Benchmark for NbP (I41md)

Highest zone-center phonon (calculated without LO-TO splitting)
- calculated, PET-MAD-S 1.6 (machine-learned potential): 359.3 cm⁻¹
- calculated, LAK: 381 cm⁻¹
- calculated, rSCAN: 389.9 cm⁻¹
- calculated, optB88-vdW: 381.8 cm⁻¹
- calculated, PET-OMat-S (machine-learned potential): 366.1 cm⁻¹
- calculated, AM05: 391 cm⁻¹
- calculated, WC: 391.8 cm⁻¹
- calculated, GGA-PBEsol: 391 cm⁻¹
- calculated, optB86b-vdW: 388.4 cm⁻¹
- calculated, GGA-PBE: 381.2 cm⁻¹
- calculated, PET-MAD-S 1.6+D3(BJ) (machine-learned potential): 371.5 cm⁻¹
- calculated, LDA: 396 cm⁻¹
- calculated, r²SCAN: 389.1 cm⁻¹
- calculated, revPBE: 378 cm⁻¹
- lab: 389.2 cm⁻¹ (non-centrosymmetric body-centred tetragonal (NbAs type), single crystal, 300 K, polarized micro-Raman)
- lab: 391 cm⁻¹ (single crystal, Raman at room temperature)